Calculated properties

Crystal; Space group; Case; measured; Functional; Remark; Result
Zn₃Ni₅; Cmmm; -; -; the RPA on formation and cohesion (on r²SCAN's orbitals); -; "RPA atomization energy per atom 3.26 eV/atom; RPA formation energy -0.18 eV/atom"
Mg₂SrSb₂; P3̄m1; -; -; the RPA on formation and cohesion (on r²SCAN's orbitals); -; "RPA atomization energy per atom 2.89 eV/atom; RPA formation energy -0.94 eV/atom"
CrFeMgO₄; Imma; -; -; r²SCAN+U+rVV10; -; ΔEf -2.35 eV/atom
Mg₂Ge₃O₈; P6₃mc; -; -; HSE06 hybrid DFT; -; computed energy band gap 4.79 eV
InBiO₂; R3̄m; -; -; r²SCAN+rVV10; -; "theoretical density 8.89 g/cm^3; formation energy with respect to competing phases 60 meV per atom; atomisation energy per atom 4.14 eV/atom; density of states at the Fermi energy 0.13 per eV per atom"
bixbyite gadolinium oxide; -; -; -; r2SCAN meta-GGA; the magnetic order is undecided; magnetic moment 0.00 Bohr magnetons per atom
RuSi₄P₄; P1; light: lamp, lifetime: 1, gap: HSE06, bands: semilocal, shift: -0.32; -; AMSET (on r²SCAN's bands); with an input set by hand; "electron mobility in the cell 401.4 cm²/Vs; μp in the cell 93.5 cm²/Vs"
antiperovskite InSc₃N; Pm3̄m; compare: mixture; volume 17.60 Å³/atom (diffraction); RPBE; -; "V_RPBE 18.36 Å³/atom; RPBE formation energy -1.018 eV/atom"
SnHgLi₂Te₄; I4̄2m; -; -; r2SCAN meta-GGA; -; "theoretical density 5.31 g/cm^3; formation energy with respect to competing phases -8 meV per atom; atomisation energy per atom 2.57 eV/atom"
AlNiY₃Se₇; P6₃; double counting: fixed, bands: r2scan, kelvin: 600; -; r²SCAN+DMFT at 600 K with a fixed double counting; -; magnetic-ion contribution to the states at the poorer edge of the DMFT gap (0 if there is no gap or a wide band sets it) 25 %
AlInZnO₄ (010); Cmcm; -; -; r2SCAN meta-GGA; -; surface energy 1.30 J m-2
Y₂SeS₂; Pnma; -; -; r2SCAN meta-GGA; -; magnetic moment 0.00 Bohr magnetons per atom